Calculated properties

mercury chromite (I41/amd, No. 141), -2% biaxial strain in the (100) plane; r2SCAN meta-GGA (remark: doubtful); energy difference ΔE with respect to the unstrained lattice: 7.059 meV/atom
CaFeOTe (P21/m, No. 11); r2SCAN meta-GGA; total magnetic moment per atom: 0.00 μB/atom
OsFeNi4 (Pmmm, No. 47); MACE-MPA-0 (machine-learned potential); volume per atom: 11.7 Å³ per atom
PdCoIn4 (P4/mmm, No. 123); DFT-LDA (remark: doubtful: it includes the strain energy of another functional's geometry); E_form: -0.20 eV atom⁻¹
Ti6C3S2 (C2/m, No. 12), +2% biaxial strain in the (100) plane; GGA-PBEsol; D(E) averaged from about 0.4 eV below to about 0.4 eV above EF: 0.514 states/eV per atom; energy difference ΔE with respect to the unstrained lattice: 8.818 meV/atom; mean in-plane stress (negative in compression): 5.397 GPa
H6VO3F3 (R3m, No. 160), at 3 GPa; r2SCANh; total magnetic moment per atom: 0.15 μB/atom
anatase-type zirconia (I41/amd, No. 141); HSE06 hybrid DFT; volume per atom: 14.3 Å³ per atom [experimental value: ZrO2 (P21/c): volume = 11.70 Å³/atom (diffraction)]
Ni2ZrSnO6 (R3, No. 146), spins ferromagnetic; r2SCAN meta-GGA; electron effective mass: 3.09 m₀
SnGeO4 (I-4m2, No. 119); GGA-PBEsol; shear modulus (VRH average): 62.85 GPa; E_VRH: 167.2 GPa; stiffness matrix element C11: 291.5 GPa; stiffness matrix element C12: 83.46 GPa; stiffness matrix element C13: 124.4 GPa
tetragonal CaTiO3 (I4/mcm); HSE06 hybrid DFT; volume per atom: 11.1 Å³ per atom [experimental value: volume = 11.76 Å³/atom (298 K, diffraction)]
tetragonal zinc phosphide; GGA-PBEsol; E_form: -0.16 eV atom⁻¹ [experimental value: formation enthalpy = -159.1 kJ/mol (298 K)]
HgHO (C2/m, No. 12); r2SCAN+D3(BJ) (remark: doubtful); mh* (harmonic average over directions): 2.491 m₀
Sc4SbTe4 (C2/m), -2% uniaxial strain along [001]; r2SCAN+SOC; D(E) averaged from about 0.2 eV below to about 0.2 eV above EF: 0.322 states/eV per atom
CoZr4N5 (I4/m, No. 87); r2SCAN+rVV10 (remark: not the ground state); total magnetic moment per atom: 0.24 μB/atom
Hg3ZnSe2Te2 (Pmm2, No. 25); PET-OMAD-S (machine-learned potential); compression modulus: 47 GPa
MnCdAl2 (I4/mmm); HSE06 hybrid DFT (remark: doubtful: it includes the strain energy of another functional's geometry); E_form: 0.08 eV atom⁻¹